DFT results

| formula | symmetry | case | expt. | method | remark | result |
|---|---|---|---|---|---|---|
| HfCuInSe3 | P21/m, no. 11 | - | - | r²SCAN | - | unit-cell edge length a 8.739 angstrom; unit cell dimension b 3.835 angstrom; unit-cell parameter c 9.317 angstrom; theoretical density 6.751 g/cc; mean NN distance 2.645 angstrom; angle between the a and c axes of the conventional cell 110.7 degrees |
| Bi2Mg2NaK | P4mm, no. 99 | - | - | r²SCAN | - | unit-cell edge length a 4.810 angstrom; unit-cell parameter c 8.178 angstrom |
| Ni2TiZrGe4 | P4mm, no. 99 | - | - | r²SCAN | - | unit-cell edge length a 3.748 angstrom; unit-cell parameter c 8.730 angstrom |
| Ti3Cu2O8 | C2/m, no. 12 | - | - | r²SCAN | not the ground state | unit-cell edge length a 9.656 angstrom; unit cell dimension b 5.796 angstrom; unit-cell parameter c 5.114 angstrom |
| AuY5Se4 | I4/m, no. 87 | lanthanum at the yttrium position (next to 2 Au and 4 Se), 1 in every 20 substituted | - | r²SCAN | - | unit-cell edge length a 9.206 angstrom; unit-cell parameter c 5.838 angstrom; average distance from the impurity site to the 6 nearest atoms 2.999 angstrom; lattice volume change on a per-atom basis 0.882 % |
| NbRb3Se3Te | Cmc21, no. 36 | - | - | HSE06 | - | unit-cell edge length a 10.84 angstrom; unit cell dimension b 13.14 angstrom; unit-cell parameter c 8.763 angstrom; theoretical density 3.800 g/cc; mean NN distance 2.818 angstrom; average distance between Nb and its 4 nearest neighbours 2.455 angstrom |
| rock-salt ThC | Fm-3m, no. 225 | - | a = 5.338 Å (NaCl type), density 10.65 g/cm³ (fcc) | r²SCAN | - | unit-cell edge length a 5.363 angstrom; theoretical density 10.51 g/cc; mean NN distance 2.681 angstrom; minimum nearest-neighbour distance 2.681 angstrom |
| Ni5ZrSi | P4/mmm, no. 123 | - | - | r²SCAN | - | unit-cell edge length a 3.715 angstrom; unit-cell parameter c 6.364 angstrom |
| Sn2Te3 | R-3m, no. 166 | bromine at the tellurium position (3-fold site), 1 in every 21 substituted | - | r²SCAN+rVV10 | - | unit-cell edge length a 4.250 angstrom; unit-cell parameter c 30.41 angstrom; average distance from the impurity site to the 3 nearest atoms 3.017 angstrom; lattice volume change on a per-atom basis 0.443 % |
| LiNbO3-type TaLiO3 | - | gold at the tantalum position, 1 in every 14 substituted | - | HSE06 | - | unit-cell edge length a 5.134 angstrom; unit-cell parameter c 13.75 angstrom; average distance from the impurity site to the 6 nearest atoms 1.980 angstrom; lattice volume change on a per-atom basis -0.438 % |
| BaAgInP2 | C2/m | - | - | r²SCAN | - | unit-cell edge length a 13.32 angstrom; unit cell dimension b 4.334 angstrom; unit-cell parameter c 9.336 angstrom |
| rhombohedral BaBiO3 | R-3 | Ir substituting for Bi (site 2 of 2), 1 in 8 | - | r²SCAN | - | unit-cell edge length a 6.149 angstrom; unit-cell parameter c 14.88 angstrom; average distance from the impurity site to the 6 nearest atoms 1.996 angstrom; lattice volume change on a per-atom basis -2.019 % |
| GaHfSc2 | P4/mmm, no. 123 | - | - | r²SCAN | - | unit-cell edge length a 3.231 angstrom; unit-cell parameter c 8.038 angstrom; theoretical density 6.692 g/cc; mean NN distance 2.981 angstrom; minimum nearest-neighbour distance 2.917 angstrom |
| Sn2AlHf5 | C2/c, no. 15 | - | - | r²SCAN | - | unit-cell edge length a 12.34 angstrom; unit cell dimension b 11.03 angstrom; unit-cell parameter c 5.518 angstrom |
| Ga3InPAs3 | Amm2, no. 38 | silicon at the gallium position (next to 2 As and 2 P), 1 in every 12 substituted | - | r²SCAN | - | unit-cell edge length a 4.048 angstrom; unit cell dimension b 8.129 angstrom; unit-cell parameter c 11.48 angstrom; average distance from the impurity site to the 4 nearest atoms 2.402 angstrom; lattice volume change on a per-atom basis 0.496 % |
| alpha-Nb2C | Pnma, no. 62 | boron at the carbon position, 1 in every 8 substituted | - | r²SCAN | - | unit-cell edge length a 10.97 angstrom; unit cell dimension b 3.113 angstrom; unit-cell parameter c 4.985 angstrom; average distance from the impurity site to the 6 nearest atoms 2.233 angstrom; lattice volume change on a per-atom basis 0.763 % |
| In3AlP2As2 | Cmm2 | Sn substituting for As, 1 in 8 | - | r²SCAN | - | unit-cell edge length a 8.329 angstrom; unit cell dimension b 8.393 angstrom; unit-cell parameter c 5.943 angstrom; average distance from the impurity site to the 4 nearest atoms 2.704 angstrom; lattice volume change on a per-atom basis 1.586 % |
| Ga5Al3Sb8 | Pm | B substituting for Al (site 2 of 2), 1 in 6 | - | r²SCAN | - | unit-cell edge length a 7.459 angstrom; unit cell dimension b 8.609 angstrom; unit-cell parameter c 7.466 angstrom; average distance from the impurity site to the 4 nearest atoms 2.369 angstrom; lattice volume change on a per-atom basis -2.800 % |
| SnNi3 | Pmmn, no. 59 | - | - | r²SCAN | - | unit-cell edge length a 4.229 angstrom; unit cell dimension b 5.287 angstrom; unit-cell parameter c 4.496 angstrom; theoretical density 9.740 g/cc; mean NN distance 2.532 angstrom; minimum nearest-neighbour distance 2.512 angstrom |
| SnZnMnO4 | Imma, no. 74 | lead at the tin position, 1 in every 4 substituted | - | GGA-PBEsol | - | unit-cell edge length a 6.066 angstrom; unit cell dimension b 6.427 angstrom; unit-cell parameter c 8.643 angstrom; average distance from the impurity site to the 6 nearest atoms 2.412 angstrom; lattice volume change on a per-atom basis 0.858 % |
| cubic ZnO2 | - | magnesium at the zinc position, 1 in every 16 substituted | - | HSE06 | - | unit-cell edge length a 4.882 angstrom; average distance from the impurity site to the 6 nearest atoms 2.088 angstrom; lattice volume change on a per-atom basis -0.191 % |
| FeNaGe2O6 | C2/c, no. 15 | - | a = 10.009, b = 8.912, c = 5.509 Å (150 K, powder diffraction, on the paper's own axes) | r²SCAN | not the ground state | unit-cell edge length a 10.06 angstrom; unit cell dimension b 8.897 angstrom; unit-cell parameter c 5.517 angstrom; theoretical density 4.516 g/cc; mean NN distance 1.825 angstrom; angle between the a and c axes of the conventional cell 107.6 degrees |
| AlIrSc2 | Fm-3m, no. 225 | tantalum at the scandium position, 1 in every 16 substituted | - | r²SCAN | - | unit-cell edge length a 6.577 angstrom; average distance from the impurity site to the 8 nearest atoms 2.716 angstrom; lattice volume change on a per-atom basis 0.338 % |
| α-NaVO3 | C2/c | F substituting for O (2-fold site), 1 in 24 | - | HSE06 | - | unit-cell edge length a 10.74 angstrom; unit cell dimension b 9.725 angstrom; unit-cell parameter c 5.892 angstrom; average distance from the impurity site to the 2 nearest atoms 1.941 angstrom; lattice volume change on a per-atom basis 1.151 % |